Calculated properties

Crystal, Symmetry, System, Method, Remark, Result, measured
Nb5Fe4Si4, I4/m, "neutral Fe-on-Nb antisite (12-fold site), 26-atom cell, from the pure elements", TM, doubtful: it includes the strain energy of another functional's geometry, E_f 1.85 eV, -
TbNi2B2C, I4/mmm, -, HSE06, -, computed bandgap energy 0.00 eV, -
Mn₂FeGe, -, "(110) surface slab, around 8 Å in thickness", GGA-PBEsol, doubtful, computed bandgap energy 0.00 eV, -
Cu2GeS3, Cmc21, "(110) surface, 11.1 Å film", HISS, -, computed bandgap energy 2.46 eV, "bulk Cu2GeS3 (Cc): band gap = 1.65 eV (powder, 295 K, quantum-efficiency edge)"
Sc₃Ru₂Au, #123, "Cᵢ⁰, simulation box of 24 atoms", r²SCAN+SOC, -, density of states N(E) averaged over approximately EF ± 0.4 eV 0.400 states/eV per atom, -
K₂AgVS₄, #15, "neutral vanadium-on-silver antisite, simulation box of 32 atoms", HSE06, -, average outward displacement of the defect's nearest neighbors -0.310 Å; greatest distance moved by any host atom 0.389 Å, -
AuSb₂S₂, #2, "Zn_Au, 1 out of 6", rVV10, -, substitutional energy 0.31 eV, -
MgSO₄ (magnesium sulfate), #31, "Ag_Mg, 1 out of 4", r²SCAN, -, total magnetization of the cell 1 Bohr magnetons; largest local magnetic moment (spin contribution) 0.506 Bohr magnetons, -
LaAgSeTe (112̄0) surface, #166, d_slab = 4.7 Å, SevenNet-0+D3(BJ) (machine-learned potential), -, E_surf 0.58 J m⁻², -
Mg₂CdSe₃, #9, "As_Se (site 3 of 3), with 16.7% arsenic", r²SCAN+D3(BJ), "doubtful: the moment doesn't fit the electron count, so bands are partly filled on this k-mesh", total magnetization of the cell 0.875 Bohr magnetons; largest local magnetic moment (spin contribution) 0.265 Bohr magnetons, -
V₇Pt, #139, -, MEAM (force field), -, compression modulus 172 GPa, -
wurtzite-stannite copper zinc silicon sulfide, -, "Ga_Si, 1 out of 4", r²SCAN, -, substitutional energy 0.14 eV, -
Hf3Ge, P1, -, rev-vdW-DF2, -, density of states N(E) averaged over approximately EF ± 0.4 eV 0.868 states/eV per atom, -
Tl2RuCl2Br4, C2/m, "(110) surface, 11.3 Å film", HSE06, -, largest local magnetic moment (spin contribution) 1.516 Bohr magnetons, -
Ba₂Pt₄NiGe₃, #115, "v_Pt⁰ (site 1 of 3), simulation box of 30 atoms", TASK, -, density of states N(E) averaged over approximately EF ± 0.4 eV 0.701 states/eV per atom, -
Ru₂PdNiGe₄, #6, -, GGA-PBEsol, -, volume 14.5 A^3/atom, -